Simulation summary

Formula  Space group  Case  measured  Theory  Remark  Result
Sb₂Te₃  R-3m  -  -  PBE+D3(BJ)  -  lowest optical phonon at the zone centre (negative if imaginary) 52.19 cm⁻¹
MoTiN₂  P4/mmm  -  -  PET-OMat-S (machine-learned potential)  -  bulk modulus 281 GPa
Mo₃NbS₈  P-6m2  -  -  r2SCAN meta-GGA  -  density of states within about 0.4 eV of the Fermi level 0.183 states/eV per atom
SnCdO2  Cm  Cm order with 33% unlike pairs  -  GGA-PBE  -  density 5.576 g/cm³; mean distance to the nearest neighbour 2.138 Å; lattice constant a 14.92 Å; lattice constant b 5.687 Å; lattice constant c 5.625 Å; β of the conventional cell 99.96 °
CeSb  Fm-3m  +2% biaxial strain in the (001) plane  -  GGA-PBEsol  -  density 6.835 g/cm³; mean distance to the nearest neighbour 3.125 Å; shortest distance from Ce to its first shell of neighbours 3.125 Å; longest distance from Ce to its first shell of neighbours 3.191 Å; strain normal to the (001) plane -0.104 %
NaF  Fm-3m  lattice fixed to that of AgF  unstrained NaF (rocksalt, Fm-3m): bulk modulus 46.5 GPa (293 K)  GGA-PBEsol  -  bulk modulus 22 GPa
MoS₂  -  nanosheet  -  GGA-PBEsol  -  mean in-plane Young's modulus of the sheet 135.0 N/m
double perovskite NbYBa₂O₆  -  uniaxial strain ∥ [111]: +1.5%  -  GGA-PBE  doubtful  hole mass (harmonic mean over directions) 1.476 m_e
ScBiAu₂O₄  P-3m1  -  -  GGA-PBEsol  -  calculated band gap 1.08 eV
ZnMg₂O₃  P-3m1  under biaxial strain of +1.2% in the (0001) plane  -  GGA-PBE  -  volume 10.0 Å³ per atom
ordered Ba₀.₅Ca₀.₅PbO₃  P4/mmm  -  -  MACE-MPA-0 (machine-learned potential)  -  volume 15.8 Å³ per atom
NaBO₂  P2₁/c  -  -  GGA-PBEsol  -  mean distance from the Na site to its 4 nearest neighbours 2.313 Å
NiPtSi  P6₃/mmc  P = 2.5 GPa  -  WC  -  density of states at the Fermi level 0.527 states/eV per atom
ordered Al₀.₅Ga₀.₅Bi  P4/mmm  -  -  GGA-PBE  -  calculated band gap 0.00 eV
ErNi9Al2  P4/mmm  -  -  GGA-PBE  -  formation energy -0.38 eV per atom
Zr₃LaSi₄  Pm  -2.25% (001) biaxial strain, out-of-plane dimension fixed  -  GGA-PBEsol  -  density of states within about 0.2 eV of the Fermi level 0.426 states/eV per atom
ordered Sc₀.₂₅Ga₀.₂₅Al₀.₅N  Cm  -  -  GGA-PBE  -  calculated smallest direct gap 3.160 eV
Sr2FeO3F  P4/nmm  +1% biaxial strain in the (001) plane  -  r2SCAN meta-GGA  -  largest spin moment on one atom 3.968 μB
AlNbWN₃  P-62c  -  -  PET-OMAD-S (machine-learned potential)  -  formation energy -0.85 eV per atom
MoSeTe  -  nanosheet, both in-plane lattice constants changed by +1.5%  -  HSE06 hybrid DFT  doubtful  electron affinity 4.33 eV
ordered Ba₀.₅Sr₀.₅TiO₃  Amm2  under biaxial strain of +1% in the (010) plane  -  GGA-PBEsol  -  mean electron effective mass 0.66 electron masses
ZnTe  F-43m  -  volume 28.22 Å³/atom (diffraction)  GGA-PBEsol  -  volume 27.8 Å³ per atom
zinc-blende InP  F-43m  under biaxial strain of -2% in the (001) plane  InP (F-43m): highest zone-centre phonon 304 cm⁻¹ (at room temperature, by Raman scattering, on a single crystal)  GFN1-xTB (tight binding)  without LO-TO splitting  highest zone-center phonon frequency 344 cm⁻¹
LiPbLaHf3O9  P3m1  -  -  HSE06@PBE  -  calculated band gap 6.03 eV